At the r²SCAN level, PaTc2Al [Fm-3m, #225] shows a volume of 17.0 Å³ per atom.

According to r²SCAN, LuAuGe [P63mc, #186] has a bulk modulus of 107 GPa.

According to r2SCAN+rVV10, the (10-12) facet of Bi4CdTe7 [P-3m1, #164] has a surface energy of 0.46 J/m².

At the r2SCAN+rVV10 level, hexagonal Na2CO3 shows a density of 2.48 g/cm³, an energy above competing phases of 30 meV/atom and a cohesive energy of 4.97 eV/atom. Experimentally, Na2CO3 (C2/m) has a density of 2532 kg/m³ (293 K) and a cohesive energy of 2809.5 kJ/mol (298 K).

According to r2SCAN+rVV10, TlI [Fm-3m] has a volume of 42.2 Å³ per atom. In the lab, TlI (Pm-3m) shows a volume of 36.99 Å³/atom (diffraction).

At the r²SCAN level, B20-type RhGe shows a volume of 14.8 Å³ per atom. Experimentally, RhGe (Pnma) has a volume of 15.01 Å³/atom (diffraction).

According to HSE, LiGe3SbTe5 [R3m] has a calculated least direct gap of 1.07 eV and a calculated band gap with spin-orbit coupling of 0.66 eV.

According to r²SCAN, Y31WAg32 [Im-3m, #229] (remark: the magnetic order is undecided) has a net magnetic moment of 0.04 μB per atom.

At the r²SCAN level, ZrCuSiAs [P4/nmm, #129] shows a volume of 16.2 Å³ per atom.

According to RPBE, the (111) facet of Pd4GeSb [Pnma, #62] has a work function of 4.38 eV.

At the r²SCAN level, MnSi2 [P4/mmm, #123] shows a volume of 12.8 Å³ per atom.

At the r²SCAN level, CrRe2O8 [P-3m1, #164] shows a volume of 15.3 Å³ per atom.

At the r2SCAN+U level, Ni2InSbO6 [R3] shows a density of 6.73 g/cm³ and an energy above competing phases of 3 meV/atom.

At the r2SCAN+rVV10 level, the (021) facet of Rb3GdBr6 [C2, #5] (remark: perhaps lowered by a distortion) shows a surface energy of 0.18 J/m².

According to r²SCAN, CaCu5-type ThFe5 has a formation energy of 0.02 eV per atom.

According to r2SCAN+U, Li2Mn5F12 [C2/m] has a calculated band gap of 3.45 eV.

According to the study of doping limits (r2SCAN+rVV10, against HSE06's band edges), Li2CdSnSe4 [Pna21, #33] has a n-type doping limit below the conduction-band bottom of 0.609 eV and a p-type doping limit above the valence-band top of 0.73 eV.

At the G0W0 from r2SCAN (with r2SCAN's spin-orbit coupling added) level, Ag2ZnSnS4 [I-42m, #121] shows a calculated excess of the least direct gap over the band gap by G0W0 with spin-orbit coupling of 0.00 eV.

At the QSGW with the vertex level, SrPbCl2F2 [P4mm] shows a band gap by QSGW with the vertex of 6.85 eV and a least direct gap by QSGW with the vertex of 7.03 eV.

According to r²SCAN, Ag2Zn7 [Cmcm, #63] has a volume of 14.7 Å³ per atom.

At the r2SCAN+rVV10 level, nevskite (BiSe) [P-3m1] shows a volume of 30.1 Å³ per atom. Experimentally, BiSe (Fm-3m) has a volume of 26.87 Å³/atom (diffraction).

At the r²SCAN level, cubic NiP2 [Pa-3] shows a calculated band gap of 0.00 eV. In experiments on NiP2 (C2/c), the optical gap is 0.73 eV (300 K, direct).

At the r2SCAN0 level, Ca7Mg24NiO32 [Fmmm, #69] shows a formation energy of -2.93 eV per atom.

At the HSE level, rock-salt MgS shows a volume of 17.5 Å³ per atom. When it is measured, the volume is 17.61 Å³/atom (diffraction).